Computed values

When CaFeSb2 (P4/nmm) (at 1 GPa) is calculated with GGA-PBEsol, the V/N is 22.2 Å^3/atom.
We ran r2SCAN meta-GGA on CdHgSe2 (P4/mmm, tetragonal) (under 0.5 GPa) and found that its lattice parameter a is 4.005 Å, its c lattice constant is 17.43 Å, its mass density is 8.387 g/cm3, its mean distance to the closest neighbouring atom is 2.830 Å, its shortest Cd–X distance (X in the first shell) is 2.823 Å and its distance from Cd to its farthest first-shell neighbor is 2.851 Å.
When Pb2SnSSe2 (P-3m1, trigonal) is calculated with PET-MAD-S 1.6 (machine-learned potential), the lowest ω_opt(Γ) (< 0 if imaginary) is 39.42 cm-1.
We ran DD-r²SCANH on C9H11NO3 (P1, triclinic) (under 2 GPa) and found that its theoretical direct band gap is 5.998 eV.
We ran GGA-PBEsol on L12 Ni3Sn and found that its V/N is 12.4 Å^3/atom. Experiment gives Ni3Sn (Pm-3m) a volume of 13.03 Å³/atom (diffraction).
We ran r2SCAN meta-GGA on TiBi2FeO6 (R-3, rhombohedral) and found that its E_form is -1.91 eV per atom.
We ran HSE06 hybrid DFT on ZrTiMo2Si2 (Pmn2_1, orthorhombic) and found that its DOS near EF (about ±0.4 eV) is 0.359 states/eV per atom.
We ran GGA-PBEsol on Cu4ZnCdO8 (F-43m, cubic) and found that its DOS near EF (about ±0.4 eV) is 0.573 states/eV per atom, its near-EF spin polarization is 18.07 % and its largest local magnetic moment (spin contribution) is 0.731 μB.
We ran r²SCAN+D4 on C18H8N4O2 (C2/m, monoclinic) (under 4 GPa) (remark: doubtful) and found that its average electron effective mass is 1.60 m_0.
When Cd4S2SeTe (P3m1) is calculated with MACE-MPA-0 (machine-learned potential), the arithmetic mean of the Voigt and Reuss shear moduli is 13.57 GPa, the Young's modulus (Voigt–Reuss–Hill average) is 36.69 GPa, the elastic constant C11 is 58.82 GPa, the elastic constant C12 is 34.14 GPa, the elastic constant C13 is 28.49 GPa and the elastic constant C33 is 70.83 GPa.
When SnGeSe4 (C2/m, monoclinic) is calculated with r²SCAN+rVV10, the strong-absorption onset (α = 10 μm⁻¹) is 2.229 eV, the 589 nm reflectivity is 32.46 %, the refractive index at 589 nm is 3.609, the k at 589 nm is 0.364, the refractive index at 193 nm is 1.633 and the k at 193 nm is 2.852.
When Ag3Sn (P6_3/mmc, hexagonal) is calculated with DFT-LDA, the DOS near EF (about ±0.2 eV) is 0.272 states/eV per atom.